Calculations on stannite Cu2ZnSiTe4 [I-42m] (+1.5% biaxial strain in the (110) plane) with hybrid DFT (HSE06) yield a V/N of 27.5 Å³/atom.
Calculations on Y₃LaSi₄ [Cm, no. 8] (Cm ordering, 39% unlike pairs) with DFT (r2SCAN) yield a V/N of 22.8 Å³/atom.
With DFT-PBEsol, we obtain for CuAg₂S₂ [P2₁/c, no. 14] a V/N of 17.3 Å³/atom.
With DFT (r2SCAN), we obtain for SrCaSn4O10 [P1] a V/N of 13.5 Å³/atom.
With hybrid DFT (HSE06), we obtain for Hg₃SnS₄ [P4̄3m, no. 215] (biaxially strained by -1% in the (001) plane) a V/N of 27.7 Å³/atom.
With DFT-PBEsol, we obtain for Cr₅Sc [C2/m, no. 12] a V/N of 12.4 Å³/atom.
With rev-vdW-DF2, we obtain for LaCoGa6 [P4/mmm] a V/N of 18.0 Å³/atom.
Calculations on Sc2Se3 [Fddd] (+3% uniaxial strain along [001]) with MACE-MPA-0 (machine-learned potential) yield a V/N of 25.0 Å³/atom.
Calculations on Cu₃Au₄Co [Pmmm, no. 47] with DFT (r2SCAN) yield a V/N of 14.6 Å³/atom.
With CHGNet 0.3.0+D3(BJ) (machine-learned potential), we obtain for Bi₂OS₂ [P4/nmm, no. 129] (pressure: 4 GPa) a V/N of 19.6 Å³/atom.
With SevenNet-0 (machine-learned potential), we obtain for VPd2Au [R-3m] a V/N of 15.5 Å³/atom.
Calculations on RuLaRbCsO₆ [F4̄3m, no. 216] with DFT-PBEsol yield a V/N of 15.6 Å³/atom.
Calculations on Ga₄La₃ [Immm, no. 71] with DFT-PBEsol yield a V/N of 25.2 Å³/atom.
With SevenNet-0 (machine-learned potential), we obtain for SrCaRu2O6 [C2/m] a V/N of 12.0 Å³/atom.
Calculations on MgV2O2F8 [C2/m] with HSE06+D3 yield a V/N of 14.3 Å³/atom.
With DFT-PBEsol, we obtain for AlGa₃N₃Sb [Pm, no. 6] a V/N of 15.6 Å³/atom.
Calculations on RuNb₃ [Pm3̄n, no. 223] with MS2 yield a V/N of 17.0 Å³/atom.
With DFT-PBEsol, we obtain for Co₂NbGe [Fm3̄m, no. 225] a V/N of 12.7 Å³/atom.
Calculations on Ta6AgAu [Pm-3] with DFT (r2SCAN) yield a V/N of 17.8 Å³/atom.
Calculations on CuTa₉ [Cmmm, no. 65] (pressure: 4.5 GPa) with DFT-PBEsol yield a V/N of 16.8 Å³/atom.
With DFT-PBEsol, we obtain for CuPt3Au3In3 [P3m1] a V/N of 18.5 Å³/atom.
Calculations on monoclinic NaSbS2 [C2/c] (started as C2/c) with DFT (r2SCAN) yield a V/N of 24.1 Å³/atom. When NaSbS2 (P-1) is measured, the volume is 23.95 Å³/atom (diffraction).
Calculations on CdHgMg₂Te₄ [P3m1, no. 156] with MACE-MPA-0 (machine-learned potential) yield a V/N of 35.8 Å³/atom.
Calculations on Fe₂La₂CSi₂ [C2/m, no. 12] with DFT (r2SCAN) yield a V/N of 17.8 Å³/atom.
Calculations on Mn₂CoFe₃ [C2/m, no. 12] with MEAM (force field) yield a V/N of 11.8 Å³/atom.
Calculations on 2H-AlP with CHGNet 0.3.0 (machine-learned potential) yield a V/N of 20.9 Å³/atom.
Calculations on In₂BSbAs₂ [Imm2, no. 44] with PET-MAD-S 1.6 (machine-learned potential) yield a V/N of 24.6 Å³/atom.
Calculations on ZnIr₃La₄ [Pmm2, no. 25] with PET-MAD-S 1.6 (machine-learned potential) yield a V/N of 24.2 Å³/atom.
Calculations on Pd₆BBi₂ [Fm3̄m, no. 225] with TM yield a V/N of 16.2 Å³/atom.
With DFT-PBEsol, we obtain for NiIr₂ [P3̄m1, no. 164] (biaxially strained by +0.75% in the (112̄0) plane) a V/N of 13.2 Å³/atom.
With DFT (r2SCAN), we obtain for BaSrO4 [C2/m] (at 12 GPa) a V/N of 13.8 Å³/atom.
With rev-vdW-DF2, we obtain for SrPbAsBr [R3m, no. 160] a V/N of 32.3 Å³/atom.